Simulation summary

At the PET-OMAD-S (machine-learned potential) level, chalcopyrite CGSe (at 1 GPa) shows an average κ_L at room temperature of 7.773 W/mK, a lattice contribution to the thermal conductivity normal to the c axis at room temperature of 7.687 W/mK, a lattice thermal conductivity κ_L along c at room temperature of 7.944 W/mK and an average κ_L at room temperature (isotopically pure) of 7.848 W/mK.

Experiment gives AlTaO4 (C2/m) a thermal conductivity of 3.9 W/(m K) (polycrystal, 94.5% dense, 298 K, laser flash with DSC heat capacity). According to PET-OMAD-S (machine-learned potential), AlTaO4 (aluminum orthotantalate) (space group I41md) has an average κ_L at room temperature of 10.19 W/mK, a lattice contribution to the thermal conductivity normal to the c axis at room temperature of 9.714 W/mK, a lattice thermal conductivity κ_L along c at room temperature of 11.13 W/mK and an average κ_L at room temperature (isotopically pure) of 10.19 W/mK.

According to r2SCAN meta-GGA, ordered Si0.5Ge0.5 (space group P-6m2) (remark: doubtful: two programs disagree under PBEsol) has an average κ_L at room temperature of 84.81 W/mK and a lattice thermal conductivity κ_L along c at room temperature of 67.74 W/mK.

According to PET-OMAD-S (machine-learned potential), ordered In0.5Al0.5N (space group P3m1) (at 6 GPa) has an average κ_L at room temperature of 87.88 W/mK, a lattice contribution to the thermal conductivity normal to the c axis at room temperature of 100.6 W/mK, a lattice thermal conductivity κ_L along c at room temperature of 62.47 W/mK and an average κ_L at room temperature (isotopically pure) of 88.84 W/mK.

At the DFT (PBEsol) level, In5GaAs6 (space group P-4m2) (remark: doubtful) shows an average κ_L at room temperature of 14.07 W/mK, a lattice thermal conductivity κ_L along c at room temperature of 11.88 W/mK and an average κ_L at room temperature (isotopically pure) of 14.10 W/mK.

As measured, AlN (2H, P63mc) has a thermal conductivity of 2.85 W/(cm K). As measured, AlN (P63mc) has a thermal conductivity of 260 W/(m K) (substrate ceramic). As measured, AlN (hexagonal, P63mc) has a thermal conductivity of 285 W/(m K). At the PET-OMAD-S (machine-learned potential) level, AlN (space group R3m) shows an average κ_L at room temperature of 216.2 W/mK, a lattice contribution to the thermal conductivity normal to the c axis at room temperature of 238.0 W/mK, a lattice thermal conductivity κ_L along c at room temperature of 172.5 W/mK and an average κ_L at room temperature (isotopically pure) of 216.4 W/mK.

According to PET-MAD-S 1.6+D3(BJ) (machine-learned potential), antifluorite disodium selenide has an average κ_L at room temperature of 5.878 W/mK and an average κ_L at room temperature (isotopically pure) of 5.963 W/mK.

At the PET-MAD-S 1.6 (machine-learned potential) level, ordered GaSe0.5S0.5 (space group Pmn21) shows an average κ_L at room temperature of 4.887 W/mK and an average κ_L at room temperature (isotopically pure) of 4.949 W/mK.

Measurements on Sr2TiO4 (I4/mmm) find a thermal conductivity of 2.9 W/(m K) (film, 200 nm, along c, 295 K, time-domain thermoreflectance). At the PET-OMat-S (machine-learned potential) level, Ruddlesden-Popper Sr2TiO4 (space group I4/mmm) (+2.25% shear strain between [001] and [110]) shows an average κ_L at room temperature of 4.353 W/mK, a lattice contribution to the thermal conductivity normal to the c axis at room temperature of 5.034 W/mK, a lattice thermal conductivity κ_L along c at room temperature of 2.993 W/mK and an average κ_L at room temperature (isotopically pure) of 4.363 W/mK.

According to r2SCAN meta-GGA, Sn3P4 (space group P-43m) (remark: doubtful) has an average κ_L at room temperature of 17.27 W/mK and an average κ_L at room temperature (isotopically pure) of 19.66 W/mK.

According to PET-OMat-S (machine-learned potential), AlBN2 (space group R3m) (at 4.5 GPa) has an average κ_L at room temperature of 32.80 W/mK, a lattice contribution to the thermal conductivity normal to the c axis at room temperature of 27.55 W/mK, a lattice thermal conductivity κ_L along c at room temperature of 43.30 W/mK and an average κ_L at room temperature (isotopically pure) of 33.17 W/mK.

At the PET-OMAD-S (machine-learned potential) level, MgS2 (space group Pa-3) (+1% (001) biaxial strain) shows an average κ_L at room temperature of 8.966 W/mK and an average κ_L at room temperature (isotopically pure) of 9.135 W/mK.